Experimentally, HfN (Fm-3m) has a volume of 11.53 Å³/atom (diffraction). With RPBE, we obtain for rock salt hafnium(III) nitride a cell volume per atom of 12.0 Å³ per atom.